DFT results

CdBeSeTe (Pmm2, #25)
functional: PBEsol
lowest optical phonon at the zone centre (negative if imaginary): 64.20 cm⁻¹
mean lattice thermal conductivity at 300 K: 9.047 W/(m K)
mean lattice thermal conductivity at 300 K with a single isotope of each element: 9.368 W/(m K)

MgZnCdSe3 (P1)
functional: r²SCAN
lowest optical phonon at the zone centre (negative if imaginary): 43.76 cm⁻¹

AlGaTe3 (Cmc21, #36)
functional: rVV10
hole mass (harmonic mean over directions): 0.467 m_e
shear modulus (Hill average): 12.56 GPa
Young's modulus (Hill average): 33.17 GPa
Poisson's ratio (Hill average): 0.320

MnFeCoSi (F-43m, #216)
functional: vdW-DF-cx
largest spin moment on one atom: 2.578 μB
observed: ordered moment 2.22 μB (polycrystal, for Mn, 295 K, XMCD sum rules)

Al3AsSb2 (P3m1, #156)
functional: PET-MAD-S 1.6 (machine-learned potential)
shear modulus (Hill average): 30.72 GPa
Young's modulus (Hill average): 77.76 GPa
elastic constant C11: 99.37 GPa
elastic constant C12: 35.16 GPa
elastic constant C13: 28.74 GPa
elastic constant C33: 113.3 GPa

Li3SbTe4 (I-42m, #121)
functional: r²SCAN
remark: doubtful
mean electronic relative permittivity: 6.800
long-wavelength refractive index (mean over directions): 2.608

Ti2InN (C2/m, #12)
functional: HSE06
calculated band gap: 0.00 eV
observed: Ti2InN (Cr2AlC type, P63/mmc): band gap 0 eV (a metal, no gap)

Hf5Zr3O4 (Cm, #8)
functional: SevenNet-0 (machine-learned potential)
formation energy: -1.74 eV/atom